formula & symmetry & theory & atomic volume [Å³/atom] & experimental value \\
\hline
R8 Si & R-3 & DFT-LDA & 17.4 & Si (Fd-3m): volume = 20.02 Å³/atom (diffraction) \\